Formula	Symmetry	System	Theory	Remark	Result	experiment
cubic PbTiO3	Pm-3m	-	B3LYP	-	volume 12.4 Å³/atom	PbTiO3 (P4mm): volume 12.63 Å³/atom (diffraction)
Gd₁₁Ni₄In₉	Cmmm, no. 65	-	r²SCAN	the magnetic order is undecided	largest atomic moment 7.44 μB; magnetisation 0.46 T; size of the spin polarisation at Fermi level 14 %; lead of parallel spins over the best other order -5 meV per magnetic atom	-
CrZr₂O₆ (100) surface	P1̄, no. 2	-	r2SCAN+U+rVV10	-	surface energy 0.73 J/m2	-
La₂SeF₄	R3̄m, no. 166	-	HSE06	-	calculated least direct gap 4.26 eV	-
IrPd₂Be₃ (110) surface	P4/mmm, no. 123	-	learned potential, on a structure that it relaxed and DFT didn't	-	adsorption energy of CO by a learned potential, on a structure that it relaxed and DFT didn't -2.20 eV	-
NiCd (101) surface	P4/mmm, no. 123	sites: 2	RPA, on RPBE's structures	-	adsorption energy of CO in the RPA -1.31 eV	-
CaPtSi₂	Cmcm, no. 63	-	r²SCAN	-	surface energy of the lowest termination of the easiest face 1.03 J/m²	-
Sc5GaS4	I4/m	-	r²SCAN	-	formation energy -1.83 eV/atom	-
SrBi2Te4	R-3m	-	r²SCAN	with spin-orbit coupling	energy above competing phases 42 meV/atom	-
NiPtGe₂	P2₁/m, no. 11	-	r²SCAN	−1.81 eV on another face	adsorption energy of CO by r2SCAN -0.94 eV	-
monoclinic Sr₂SiO₄	-	-	HSE06	-	least vertical distance from the electrons' band to the next, near its edge, in HSE06, up to 5 eV 1.06 eV	-
Ti₂NbGa	Cmcm, no. 63	-	r²SCAN	-	formation energy -0.36 eV/atom	-
Ho₃AlC₃	Pmma, no. 51	-	r2SCAN+D4	-	bulk modulus 94 GPa	-
Ni₄AuAl₃ (112) surface	P4/mmm, no. 123	-	RPBE	on (112), nearest to Ni	barrier to splitting gaseous H2 in RPBE 0.218 eV	-
Lu₈Y₇BiO₂₄	P3̄m1, no. 164	-	r2SCAN0	-	net magnetic moment 0.00 μB/atom	-
La4YIrSb2	Pnma	-	r²SCAN	-	bulk modulus 56 GPa	-
Cu₁₆Zn₈Ge₈OS₃₁	Cm, no. 8	-	r2SCANh	-	calculated band gap 1.41 eV	-
Ti₃O₅	C2/m, no. 12	-	r2SCAN+rVV10	the magnetic order is undecided	largest atomic moment 0.21 μB; magnetisation 0.00 T; size of the spin polarisation at Fermi level 0.00 %; lead of parallel spins over the best other order -4 meV per magnetic atom	-
V₆C₅	P3₁12, no. 151	-	PBEsol	-	shear modulus 189 GPa; Young's modulus 457 GPa	-
MnNi₃Ga (100) surface	C2/c, no. 15	-	r²SCAN	-	work function 4.74 eV	-
Bi₄MgO₉	P2/c, no. 13	-	r²SCAN	-	depth of the self-trapped electron's level 1.05 eV; electron self-trapping energy 0.27 eV; depth of the level of an electron self-trapped on Bi 1.05 eV	-
MgCdTe2	P-4m2	-	r2SCAN+rVV10	-	density 4.79 g/cm³; energy above competing phases 3 meV/atom; cohesive energy 2.81 eV/atom	-
SrSiO₃	P2₁2₁2₁, no. 19	-	HSE06	-	calculated band gap 6.48 eV	-
ThMn₃Al₂	Cmmm, no. 65	-	r²SCAN	-	formation energy -0.29 eV/atom	-
BiGaSe3	Ama2	-	G₀W₀@r2SCAN (with r2SCAN's spin-orbit coupling added)	-	calculated least direct gap by G0W0 with spin-orbit coupling 1.79 eV; calculated excess of the least direct gap over the band gap by G0W0 with spin-orbit coupling 0.09 eV	-
HfNb5C4	C2/m	(100) surface	r²SCAN	-	surface energy 2.26 J/m2	-
Hf2Ge	I4/mcm	(332) surface	r2SCAN+rVV10	-	surface energy 2.39 J/m2	-
AcPtI	P3̄m1, no. 164	-	HSE06 with spin-orbit coupling where it matters, averaged at 300 K, over all directions	-	mean hole mass in HSE06 1.10 mₑ	-
Pd₆Si	Cmcm, no. 63	-	r²SCAN	−0.97 eV on another face	adsorption energy of H less that of O by r2SCAN -1.74 eV	-
LaMg₆Zn₄ (0001) surface	P6̄m2, no. 187	slab: large	RPBE	-	adsorption energy of Cl by RPBE -2.11 eV; adsorption energy of OH by RPBE -1.83 eV; adsorption energy of Cl less that of OH by RPBE -0.277 eV	-
MgHg₃Se₄ (100) surface	P4̄3m, no. 215	-	r2SCAN+rVV10	-	ionization energy 5.82 eV	-
fresnoite (Ba₂TiSi₂O₈)	-	(201) surface plane	r²SCAN	may be polar	surface energy 1.03 J/m2	-